{"compound": "tetragonal Ruddlesden–Popper La₄Ni₃O₁₀", "method": "DFT (PBEsol)", "lattice constant a [Å]": 3.800, "lattice constant c [Å]": 27.44, "density [g/cm³]": 7.477, "mean distance to the nearest neighbour [Å]": 2.064, "experimental value": "a = 3.843, c = 27.942 Å (single crystal, 301.15 K, single-crystal X-ray diffraction); La4Ni3O10 (Fmmm): density 7.16 g/cm³ (powder, 298 K, from literature cell parameters, X-ray density)"}
{"compound": "spinel CdCr2O4", "space_group": "Fd-3m", "system": "spins ferromagnetic", "method": "DFT (PBEsol)", "energy of formation [eV/atom]": -1.77}
{"compound": "high quartz (SiO₂)", "system": "under biaxial strain of +1% in the (0001) plane, other dimensions fixed", "method": "PBE0@PBE", "theoretical smallest direct gap [eV]": 8.343, "experimental value": "unstrained SiO2 (P42/mnm): optical gap 8.75 eV (single crystal, 290 K, optical absorption threshold)"}
{"compound": "CsCl-type AuMg", "system": "uniaxial strain ∥ [001]: +3.6%", "method": "SCAN", "remark": "without LO-TO splitting", "top optical phonon [cm-1]": 216}
{"compound": "orthorhombic AuHO", "space_group": "Aem2", "system": "biaxially strained by -2.4% in the (100) plane", "method": "r2SCAN+D3(BJ)", "hole mass (harmonic mean over directions) [m_e]": 0.421, "energy relative to the unstrained cell [meV/atom]": 3.609, "mean in-plane stress, positive in tension [GPa]": -1.790}
{"compound": "cubic GaB₃P₄", "space_group": "P4̄3m", "method": "PBE+D3(BJ)", "energy of formation [eV/atom]": -0.21}
{"compound": "HfGeO4", "space_group": "Cmmm", "system": "-1% biaxial strain in the (001) plane", "method": "DFT (PBE)", "theoretical band gap [eV]": 1.82}
{"compound": "trigonal HfTa₄NbC₆", "space_group": "P3m1", "system": "uniaxial strain ∥ [112̄0]: +1.2%", "method": "DFT (PBEsol)", "mean transverse strain [%]": -0.288}
{"compound": "trigonal ZrTe₂", "space_group": "P3̄m1", "system": "pressure: 4 GPa", "method": "PBE+D3(BJ)", "lattice constant a [Å]": 3.762, "lattice constant c [Å]": 6.366, "density [g/cm³]": 7.375, "mean distance to the nearest neighbour [Å]": 2.852, "shortest distance from Zr to its first shell of neighbours [Å]": 2.852, "longest distance from Zr to its first shell of neighbours [Å]": 2.852, "experimental value": "ZrTe2 (CdI2 type, P-3m1) at ambient pressure: a = 3.95 Å; ZrTe2 (P-3m1) at ambient pressure: density 6.38 g/cm³"}
{"compound": "tetragonal Tl₂CdSnTe₄", "space_group": "I4̄2m", "system": "uniaxial strain ∥ [110]: -0.75%", "method": "DFT (PBE)", "theoretical smallest direct gap [eV]": 0.570}
{"compound": "trigonal ordered In₀.₅Al₀.₅N", "space_group": "P3m1", "method": "LAK", "volume [Å³/atom]": 13.3}
{"compound": "4H-Ag", "space_group": "P63/mmc", "method": "r2SCAN meta-GGA", "lattice constant a [Å]": 2.906, "lattice constant c [Å]": 9.484, "density [g/cm³]": 10.33, "mean distance to the nearest neighbour [Å]": 2.905, "shortest distance from Ag to its first shell of neighbours [Å]": 2.905, "longest distance from Ag to its first shell of neighbours [Å]": 2.906, "experimental value": "a = 2.886, c = 10 Å (diffraction); Ag (phase not stated): density 10.5 g/cm³ (293 K, cubic)"}